Computed values

KRbSe [F-43m] by r2SCAN meta-GGA → calculated VBM–CBM gap 2.3 eV
NbAg3S2TeSe [Cm, no. 8], -1% (001) biaxial strain by HSE06 hybrid DFT → calculated VBM–CBM gap 2.1 eV
In2AlCo4Ge [Pmmm, no. 47], +4.5% (001) biaxial strain by optB88-vdW → calculated VBM–CBM gap 0.0 eV
Co3Si [Pm-3m], +0.75% biaxial strain in the (111) plane by HSE06 hybrid DFT → calculated VBM–CBM gap 0.0 eV; vs experiment: unstrained Co3Si (phase not stated): band gap = 0 eV (metallic, no gap)
orthorhombic indium vanadate, uniaxial strain ∥ [100]: -1.6% by DD-r²SCANH → calculated VBM–CBM gap 5.9 eV
Sr2SiGeO6 [P21, no. 4], same cell size and shape as Ba2SiGeO6 by r2SCAN meta-GGA → calculated VBM–CBM gap 4.2 eV
GeHfO3 [R3m, no. 160] by HSE06 hybrid DFT → calculated VBM–CBM gap 4.7 eV
Si4GeSn3 [Cm, no. 8], uniaxial strain ∥ [100]: -3% by PBEsol+SOC → calculated VBM–CBM gap 0.0 eV
WC-type tantalum monocarbide [P-6m2, no. 187], strained +3.38% in shear between [11-20] and [1-100] by MGGAC → calculated VBM–CBM gap 0.0 eV
NiRhP [P4/nmm, no. 129] by HISS → calculated VBM–CBM gap 0.0 eV
Ir2HfB2 [I4/mmm, no. 139], same cell size and shape as HfCo2B2 by HSE06 hybrid DFT → calculated VBM–CBM gap 0.0 eV
Zr2ScKO6 [Imm2, no. 44] by r2SCAN meta-GGA → calculated VBM–CBM gap 4.2 eV
HfBaAs2O8 [C2/m, no. 12] by DFT (PBEsol) → calculated VBM–CBM gap 4.1 eV
α-Al4SiC4, uniaxial strain ∥ [1-100]: +1% by r2SCAN meta-GGA → calculated VBM–CBM gap 1.4 eV; vs experiment: unstrained Al4SiC4 (hexagonal wurtzite-type Al4SiC4, P63mc): band gap = 2.5 eV (phase modulated spectroscopic ellipsometry)
Pt3TeSSe4 [Cm, no. 8] by r2SCAN meta-GGA → calculated VBM–CBM gap 0.0 eV
ZrSn2Ga [I4/mmm] by WC → calculated VBM–CBM gap 0.0 eV